Within r2SCAN+D4, Cu2GaInO4 (P-6m2, no. 187) (-0.75% uniaxial strain along [0001]) is found to have an energy relative to the unstrained structure of 0.753 meV atom⁻¹ and a uniaxial normal stress (compression negative) of -2.632 GPa.

Within DFT-LDA, SeTeTi (P-6m2, no. 187) is found to have a DOS near E_F (about ±0.2 eV) of 0.663 states/eV per atom.

Within HSEsol, N3Sc2Y (I4/mmm, no. 139) (+2.4% biaxial strain in the (001) plane) is found to have a computed minimum direct energy gap of 1.347 eV.

Within DFT (PBEsol), GePtSiTi (Pmn21, no. 31) is found to have a DOS near E_F (about ±0.2 eV) of 0.415 states/eV per atom.

Pb2GeSi5 (Cm) was studied in MACE-MPA-0 (machine-learned potential), where its enthalpy of formation equals 0.27 eV/atom.

An atomically thin sheet of MoSe4W was studied in HSE06 hybrid DFT (remark: doubtful: the k-points may have missed a band edge, or a crossing of bands), where its valence band maximum below the vacuum level equals 5.50 eV.

o-PRuZr (+1% uniaxial strain along [001]) was studied in r2SCAN meta-GGA, where its atomic volume equals 15.3 Å3/atom.

LiPPb (P42/mmc, no. 131) was studied in PET-MAD-S 1.6 (machine-learned potential), where its enthalpy of formation equals -0.19 eV/atom.

WMoN2 (C2/m) (+2.4% uniaxial strain along [010]) was studied in DFT (PBE), where its DOS near E_F (about ±0.4 eV) equals 0.450 states/eV per atom.

wurtzite BrLi (P63mc, no. 186) (-3% uniaxial strain along [1-100]) was studied in PET-MAD-S 1.6 (machine-learned potential), where its energy relative to the unstrained structure equals 1.260 meV atom⁻¹ and its uniaxial normal stress (compression negative) equals -0.521 GPa.

Within PET-OMat-S (machine-learned potential), Ag2As2Sr (P4/nmm, no. 129) is found to have an enthalpy of formation of -0.44 eV/atom.

Within HSEsol, AlN (Fm-3m, no. 225) is found to have a computed minimum direct energy gap of 7.093 eV. When AlN (F-43m) is measured, the smallest direct gap is 5.93 eV (film, spectroscopic ellipsometry).

Within DFT (PBE), CrN4NbTa2 (P3m1, no. 156) (+2.4% biaxial strain in the (0001) plane) (remark: doubtful) is found to have an a of 3.271 Å, a c of 10.99 Å, a theoretical density of 9.177 g/cc, a mean NN distance of 1.963 Å, a shortest N–neighbor distance in the first coordination shell of 1.889 Å and a longest center-to-vertex distance in the N coordination polyhedron of 2.169 Å.

CsCl-type AlRh (on the lattice of FeRh) was studied in DFT (PBEsol), where its bulk modulus K equals 216 GPa.

Within SevenNet-0 (machine-learned potential), Ag3AlO3 (R32, no. 155) (remark: without LO-TO splitting) is found to have a highest-frequency Γ mode without LO–TO splitting of 819 1/cm.

Within SevenNet-l3i5 (machine-learned potential), CoNiSn8 (C222, no. 21) (remark: without LO-TO splitting) is found to have a highest-frequency Γ mode without LO–TO splitting of 151 1/cm.

Within DFT (PBE), beta-Sn (I41/amd, no. 141) (-1.5% biaxial strain in the (001) plane) is found to have an atomic volume of 27.8 Å3/atom. Measurements on unstrained Sn (I41/amd) find a volume of 27.05 Å³/atom (diffraction).

Within GFN1-xTB (tight binding), C6Si5Sn (R3, no. 146) (-0.8% biaxial strain in the (0001) plane) is found to have an atomic volume of 11.4 Å3/atom.

Within PET-MAD-S 1.6 (machine-learned potential), C2SbV (P63mc, no. 186) is found to have a C44 of 37.48 GPa, a Poisson's ratio (Voigt–Reuss–Hill average) of 0.333, a polycrystalline longitudinal sound velocity of 6.231 km/s, a transverse elastic wave velocity in the polycrystal of 3.118 km/s and a Debye temperature derived from elastic moduli of 433.0 K.

N2OZr2 (I4/mmm, no. 139) was studied in r2SCAN meta-GGA, where its lowest optical phonon frequency at Γ (imaginary shown as negative) equals 166.9 1/cm.

AsBeNa (P63/mmc, no. 194) (started as P63mc) was studied in PET-MAD-S 1.6 (machine-learned potential), where its atomic volume equals 18.7 Å3/atom. Experiment gives AsBeNa (P63/mmc) a volume of 18.85 Å³/atom (diffraction).

MgO2Zn (Cm, no. 8) was studied in DFT (PBEsol) (remark: doubtful: it includes the strain energy of another functional's geometry), where its enthalpy of formation equals -2.06 eV/atom.

An atomically thin sheet of FeSe (+1% uniaxial strain along a shortest lattice vector) was studied in DFT-LDA (remark: doubtful), where its electron work function equals 4.60 eV.

Within PBE+D3(BJ), BiS2Se2Ta (P3m1, no. 156) (at 4.5 GPa) is found to have an atomic volume of 20.4 Å3/atom.

HfNiSn (F-43m, no. 216) (on the lattice of HfPdSn) was studied in DFT-LDA, where its mean NN distance equals 2.701 Å and its mean distance between the nickel site and the 8 closest atoms equals 2.701 Å.

Within mBJ, HfLi8O6 (R-3, no. 148) (on the lattice of Li8CeO6) is found to have a m_h* (harmonic average over directions) of 2.872 m0.

Within DFT-LDA, Cd2F6Hg (P-3m1, no. 164) (+1.5% biaxial strain in the (0001) plane) (remark: doubtful) is found to have a m_h* (harmonic average over directions) of 7.369 m0.

An atomically thin sheet of MoTe2 was studied in DFT (PBEsol), where its electron affinity χ equals 3.72 eV.

CdHgSe3Zn (P3m1, no. 156) (on the lattice of CdHgZnS3) was studied in HSE06 hybrid DFT, where its computed minimum direct energy gap equals 1.173 eV.

L10 PtZn (+2% biaxial strain in the (001) plane) was studied in DFT-LDA, where its DOS near E_F (about ±0.2 eV) equals 0.191 states/eV per atom and its average v_F equals 11.29 10⁵ m/s.

Within DFT (PBEsol), t-O2Zr (-2.4% biaxial strain in the (001) plane) is found to have an energy relative to the unstrained structure of 24.37 meV atom⁻¹ and an average of the two in-plane principal stresses (tension taken as positive) of -14.71 GPa.

Within SCAN, rock salt LaTe is found to have a DOS near E_F (about ±0.2 eV) of 0.662 states/eV per atom and an average v_F of 6.819 10⁵ m/s.